Within GFN1-xTB (tight binding), Ir7Cd [Fm-3m] (remark: without LO-TO splitting) is found to have a top optical phonon of 123 cm-1.
When CdTe (F-43m) is measured, the highest zone-centre phonon is 141 cm⁻¹ (Raman scattering). hexagonal CdTe was studied in PBEsol (remark: without LO-TO splitting), where its top optical phonon equals 145 cm-1.
Within PET-OMat-S (machine-learned potential), Pt4PdCo7 intermetallic [P-1] (remark: without LO-TO splitting) is found to have a top optical phonon of 238 cm-1.
Within PET-OMat-S (machine-learned potential), DyCu2Ga2 intermetallic [I4/mmm] (remark: without LO-TO splitting) is found to have a top optical phonon of 229 cm-1.